Calculated properties

DFT (PBEsol) predicts that ZrTi7N4 (space group Cm) (-2% biaxial strain in the (001) plane) has a first-shell Zr bond distance (max.) of 2.180 Å and an out-of-plane strain normal to (001) of 2.059 %.
DFT (PBE) predicts that PtSSe3Zr (space group P3m1) has a density of states within about 0.2 eV of the Fermi energy of 0.155 states/eV per atom.
DFT (PBEsol) predicts that a two-dimensional crystal of Bi2GeTe4 (uniaxial ε = -1% along the shortest lattice translation) has an IP of 5.1 eV.
PET-OMat-S (machine-learned potential) gives N3NbZr2 (space group P-3m1) an E_f of -1.5 eV atom⁻¹.
vdW-DF2 predicts that HgZnS2 (space group P63mc) (remark: without LO-TO splitting) has a highest optical phonon frequency at Γ of 297 cm-1.
rev-vdW-DF2 gives ReHfTe4 (space group P3m1) a volume per atom of 28 Å³/atom.
optB88-vdW predicts that rock-salt lead(II) sulfide has a shear modulus (VRH average) of 30.73 GPa, a Hill Young's modulus E_H of 78.11 GPa, an elastic constant C11 of 138.5 GPa, an elastic constant C12 of 16.00 GPa and an elastic constant C44 of 18.60 GPa. Experiment gives it a shear modulus of 33 GPa (cubic, 293 K, polycrystal average from single-crystal data), a Young's modulus of 83.3 GPa (galena, isotropic mean value for mineral), a C11 of 127 GPa (rock salt, 300 K), a C12 of 29.8 GPa (galena, single crystal, 298 K) and a C44 of 24.8 GPa (galena, single crystal, 298 K).
DFT (PBE) gives cubic cadmium fluoride (remark: without LO-TO splitting) a highest optical phonon frequency at Γ of 285 cm-1. Experimentally, CdF2 (Fm-3m) has a highest zone-centre phonon of 315 cm⁻¹ (300 K, Raman scattering).
PBE+D3(BJ) predicts that NbS8W3 (space group P-6m2) (+1.5% equibiaxial strain in (0001)) has a lattice parameter a of 3.236 Å, a c lattice constant of 23.98 Å, a calculated density of 6.880 g/cm3, a nearest-neighbor distance averaged over all atoms of 2.431 Å, a smallest first-neighbour distance of tungsten of 2.424 Å and a first-shell W bond distance (max.) of 2.425 Å.
DFT (r2SCAN) gives Al3Cu2Rh (space group Fmm2) (pressurized to 5 GPa) a volume per atom of 13 Å³/atom.
DFT (PBEsol) gives Al2As6Ga3In (space group P3m1) (+0.5% equibiaxial strain in (11-20)) (remark: doubtful: the gap is so narrow that the bands may be inverted) a CBM effective mass of 0.04 m₀.
DFT (r2SCAN) predicts that OPb6S5 (space group C2/m) has a m_h* (harmonic average over directions) of 0.174 m₀.
DFT-LDA predicts that gallium antimonide (space group F-43m) (lattice fixed to that of InSb) has a nearest-neighbor distance averaged over all atoms of 2.798 Å and a mean distance between the gallium site and the 4 closest atoms of 2.798 Å.
DFT (PBEsol) gives LiBiO3 (space group R-3c) (remark: without LO-TO splitting) a highest optical phonon frequency at Γ of 620 cm-1.
CHGNet 0.3.0 (machine-learned potential) predicts that ordered Ga1.5Al0.5O3 (space group Cm) (under uniaxial strain of +1.2% in the [100] direction) has an E_strained − E_unstrained of 0.576 meV/atom and a uniaxial stress σ (positive in tension) of 1.416 GPa.
WC predicts that AlCu (space group P4/mmm) has a density of states within about 0.2 eV of the Fermi energy of 0.321 states/eV per atom.